Simulation summary

| Crystal | Space group | System | Method | Calculated E_gap [eV] | measured |
|---|---|---|---|---|---|
| BeZn3Te4 | P3m1 | +3.6% shear strain between [1-100] and [0001] | hybrid DFT (HSE06) | 2.5 | - |
| Ta₆HfC₇ | Immm | - | DFT (LDA) | 0.0 | - |
| Mn₂AsCl | Cm | in the unit cell of Mn₂PCl | hybrid DFT (HSE06) | 0.0 | - |
| Cs₂Pb₂Cl₃Br₃ | P-4m2 | - | HSE06@PBE | 2.5 | CsPbBr1.5Cl1.5 (alloy, Pnma): band gap 2.72 eV |